an estimate of Ce³⁺'s light (r2SCAN+U ΔSCF and a learned potential's force constants) predicts that CaY4Mg3Al4Hf4O24 (#82) has an estimated Stokes shift for trivalent cerium of 0.22 eV and an estimated spectral width of each of the two luminescence bands of trivalent cerium at 300 K of 194 meV.
an estimate of Ce³⁺'s light (r2SCAN+U ΔSCF and a learned potential's force constants) gives Rb3Ca2NbO6 (#12) an estimated Stokes shift for trivalent cerium of 0.39 eV and an estimated spectral width of each of the two luminescence bands of trivalent cerium at 300 K of 269 meV.
an estimate of Ce³⁺'s light (r2SCAN+U ΔSCF and a learned potential's force constants) predicts that KGdO2 (#166) has an estimated Stokes shift for trivalent cerium of 0.33 eV and an estimated spectral width of each of the two luminescence bands of trivalent cerium at 300 K of 249 meV.
an estimate of Ce³⁺'s light (PBEsol ΔSCF and a learned potential's force constants) gives CaLaAl3O7 (#4) an estimated Stokes shift for trivalent cerium of 0.27 eV and an estimated spectral width of each of the two luminescence bands of trivalent cerium at 300 K of 218 meV.
an estimate of Ce³⁺'s light (r2SCAN+U ΔSCF and a learned potential's force constants) predicts that YAl3S6 (#130) has an estimated Stokes shift for trivalent cerium of 0.08 eV and an estimated spectral width of each of the two luminescence bands of trivalent cerium at 300 K of 110 meV.
an estimate of Ce³⁺'s light (r2SCAN+U ΔSCF and a learned potential's force constants) gives Ba2Ca3Si2N6 (C2/c) an estimated Stokes shift for trivalent cerium of 0.61 eV and an estimated spectral width of each of the two luminescence bands of trivalent cerium at 300 K of 324 meV.
an estimate of Ce³⁺'s light (r2SCAN+U ΔSCF and a learned potential's force constants) predicts that CaLu2O4 (#62) has an estimated Stokes shift for trivalent cerium of 0.38 eV and an estimated spectral width of each of the two luminescence bands of trivalent cerium at 300 K of 244 meV.
an estimate of Ce³⁺'s light (PBEsol ΔSCF and a learned potential's force constants) predicts that CaZn(CO3)2 (#53) has an estimated Stokes shift for trivalent cerium of 0.19 eV and an estimated spectral width of each of the two luminescence bands of trivalent cerium at 300 K of 191 meV.